Crystal; Symmetry; System; Theory; Calculated VBM–CBM gap [eV]; observed
HfWSnS6; Cm; -; r²SCAN+D3(BJ); 0.00; -
Ti3Se4; C2/m; +1.5% uniaxial deformation along [001], cell otherwise fixed; PBEsol+DMFT; 0.00; unstrained Ti3Se4 (C2/m): band gap = 0 eV (metallic, no gap)
SrNi2P2; I4/mmm; -1.2% (110) biaxial strain; rMS-RPBEl; 0.00; unstrained SrNi2P2 (Immm): band gap = 0 eV (a metal, no gap)
CaFeOTe; P2_1/m; -; TASK; 1.58; -
La2HfSn2; Immm; -; OFR2; 0.00; -
Mg2AlSi2; Immm; +1.6% uniaxial strain parallel to [010]; DFT (LDA); 0.00; -
WSBr4; P-1; using the WSCl4 cell parameters; HSE12s; 1.81; -
C14H24Ge2; C2/m; P = 2 GPa; HSE06+D3; 5.50; -
K3MoSe4; I-43m; on the lattice of K3MoS4; DFT-r2SCAN; 0.00; -
C12H12N2Te2; P-1; P = 3 GPa; RS-DDH; 2.54; -
Tm3PbB; Pm-3m; -; DFT-r2SCAN; 0.00; -
CuPt; Pmma; -; DFT-PBEsol; 0.00; -
ZrVSi2O7; C2; AFM, alternating (001) planes; DFT-HSE06; 2.99; -
HfRu2Cu; P4/mmm; P = 4 GPa; DFT (LDA); 0.00; -
SnSSe; Ima2; 57% unlike-species pairs, Ima2 ordering; r²SCANh; 2.62; SnSSe (alloy, P-3m1): band gap = 1.59 eV (nanostructure, diffuse reflectance)
N; Cmcm; -; HSE06+D3; 9.56; N2 (Pa-3): optical gap = 8.5 eV (film, 6 K, VUV absorption)